Formula; Symmetry; System; measured; Theory; Remark; Result
niobium vanadium oxide (NbVO₅); Pnma, no. 62; Zr atom occupying a Nb lattice site, on 1 of 4 sublattice sites; -; r2SCAN+rVV10; doubtful; net spin magnetization integrated over the cell 0.999 Bohr magnetons
PbTe (lead monotelluride); Cmcm, no. 63; -; -; PBEsol; -; "a-axis lattice constant 4.467 angstrom; unit-cell parameter b 7.712 angstrom; lattice parameter c 7.831 angstrom"
LiLuSTe; P3m1, no. 156; Cl atom occupying a Te lattice site, on 1 of 9 sublattice sites; -; PBEsol; doubtful; "net spin magnetization integrated over the cell 0.001 Bohr magnetons; largest atomic spin magnetic moment 0.000 Bohr magnetons"
Cu2InMnSe4; I-42m; Mg substituting for In, 1 in 4; -; MACE-MPA-0 (machine-learned potential); -; energy of substitution -0.75 eV
Pt₃NiCuAl₇ intermetallic; Amm2, no. 38; neutral Pt-site vacancy (next to 7 Al and 1 Ni), 24-atom supercell, referenced to the pure elements; -; WC; doubtful: it includes the strain energy of another functional's geometry; E_f 3.39 eV
ordered Ta₀.₅Nb₀.₅Al; P4/mmm, no. 123; neutral Nb antisite on the Ta site, 32-site supercell; -; PBEsol; -; DOS near E_F (about ±0.4 eV) 0.492 states/eV per atom
CaAg₆Al₆ intermetallic; C2/m, no. 12; Cd atom occupying an Ag lattice site (site 3 of 3), on 1 of 12 sublattice sites; -; LDA; -; DOS near E_F (about ±0.4 eV) 0.300 states/eV per atom
FeCoHfSi2; I-4m2; (100) surface, 7.5 Å film; -; HISS; -; electron work function 4.70 eV
strontium tantalum titanium oxide (Sr₃TaTi₂O₉); P3̄m1, no. 164; neutral Ta antisite on the Ti site, 45-site supercell; -; PBEsol+DMFT; -; "max. long-lived d moment (PM state) 0.239 Bohr magnetons; largest instantaneous d-shell magnetic moment 1.306 Bohr magnetons"
strontium tin oxide (Sr₂Sn₃O₈); C2/m, no. 12; (1 1 0) surface plane, 11.1 Å slab; -; PBEsol; -; ionisation energy 5.52 eV
lithium cerium copper phosphide (LiCeCu₂P₂); P3̄m1, no. 164; (112̄0) surface plane, 4.0 Å slab; -; optPBE-vdW; -; magnetic moment 0.17 μB/atom
ordered Mg₀.₅Cd₀.₂₅Zn₀.₂₅O; P4/mmm, no. 123; neutral O-site vacancy (next to 4 Cd and 2 Zn), 32-site supercell; -; r²SCAN; -; "mean outward displacement of first-shell atoms from the defect site -0.086 angstrom; maximum displacement of a host atom from its unrelaxed position 0.155 angstrom"
ceria (ceric oxide); Fm3̄m, no. 225; -; band gap 3.23 eV (fluorite, diffuse reflectance); HSE06; -; "calculated largest gap near E_F 3.600 eV; calculated HOMO-LUMO gap 3.600 eV"
ZrNbMo intermetallic; Imma, no. 74; -; -; r²SCAN; -; DOS near E_F (about ±0.4 eV) 1.055 states/eV per atom
RhAs₂ (rhodium diarsenide); P2₁/c, no. 14; (0 0 1) surface plane, 11.2 Å slab; -; HSE06; doubtful; electron work function 4.91 eV
ordered Zr₀.₇₅Ti₀.₂₅Se₀.₅Te₁.₅; P2/m, no. 10; two-dimensional crystal, 1 ML; -; r2SCAN+D3(BJ); -; DOS near E_F (about ±0.2 eV) 0.264 states/eV per atom